{"compound": "CdZnHg2Te4", "space_group": "P-42m", "system": "+1% uniaxial strain along [001]", "method": "Stillinger-Weber (force field)", "remark": "without LO-TO splitting", "top zone-centre optical mode [cm^-1]": 248}
{"compound": "BaCl2", "space_group": "Pnma, No. 62", "system": "-1.2% biaxial strain in the (001) plane", "method": "DFT-PBEsol", "remark": "without LO-TO splitting", "top zone-centre optical mode [cm^-1]": 207}
{"compound": "TaWO4", "space_group": "Cmmm, No. 65", "method": "DFT-PBEsol", "remark": "without LO-TO splitting", "top zone-centre optical mode [cm^-1]": 726}
{"compound": "NbSnC2", "space_group": "P-4m2, No. 115", "method": "MACE-MPA-0 (machine-learned potential)", "remark": "without LO-TO splitting", "top zone-centre optical mode [cm^-1]": 413}
{"compound": "NaHgP", "space_group": "P6_3mc, No. 186", "method": "DFT-PBEsol", "remark": "without LO-TO splitting", "top zone-centre optical mode [cm^-1]": 230}
{"compound": "WMoS2Se2", "space_group": "P-6m2, No. 187", "system": "-1.5% biaxial strain in the (0001) plane", "method": "PBE+D3(BJ)", "remark": "without LO-TO splitting", "top zone-centre optical mode [cm^-1]": 463}
{"compound": "SiGe", "space_group": "P3m1", "lab value": "Si0.5Ge0.5 (diamond-type random alloy, Fd-3m): highest zone-centre phonon = 490 cm⁻¹ (film, 300 K, Raman scattering)", "method": "DFT-PBE", "remark": "without LO-TO splitting", "top zone-centre optical mode [cm^-1]": 464}
{"compound": "SrZrPt2Bi2", "space_group": "R3m", "method": "DFT-PBE", "remark": "without LO-TO splitting", "top zone-centre optical mode [cm^-1]": 200}
{"compound": "CdSbAlS4", "space_group": "I-4, No. 82", "method": "PET-OMAD-S (machine-learned potential)", "remark": "without LO-TO splitting", "top zone-centre optical mode [cm^-1]": 426}
{"compound": "t-HfO2", "lab value": "HfO2 (P21/c): highest zone-centre phonon = 773 cm⁻¹ (Raman scattering)", "method": "DFT-r2SCAN", "remark": "without LO-TO splitting", "top zone-centre optical mode [cm^-1]": 688}
{"compound": "YSc2In2N5", "space_group": "Immm, No. 71", "method": "MACE-MPA-0+D3(BJ) (machine-learned potential)", "remark": "without LO-TO splitting", "top zone-centre optical mode [cm^-1]": 582}
{"compound": "Ga2PAs", "space_group": "P3m1, No. 156", "system": "+4.5% shear strain between [11-20] and [1-100]", "method": "PBEsol+D3", "remark": "without LO-TO splitting", "top zone-centre optical mode [cm^-1]": 365}
{"compound": "Ni2MnHg", "space_group": "Fm-3m", "method": "DFT-PBEsol", "remark": "without LO-TO splitting", "top zone-centre optical mode [cm^-1]": 227}
{"compound": "Bi2TaOsO8", "space_group": "I-4", "method": "SevenNet-0 (machine-learned potential)", "remark": "without LO-TO splitting", "top zone-centre optical mode [cm^-1]": 773}
{"compound": "NbSi3C4", "space_group": "P3m1, No. 156", "method": "GFN1-xTB (tight binding)", "remark": "without LO-TO splitting", "top zone-centre optical mode [cm^-1]": 814}
{"compound": "Y2In2AlGaN6", "space_group": "Pm, No. 6", "method": "MACE-MPA-0+D3(BJ) (machine-learned potential)", "remark": "without LO-TO splitting", "top zone-centre optical mode [cm^-1]": 559}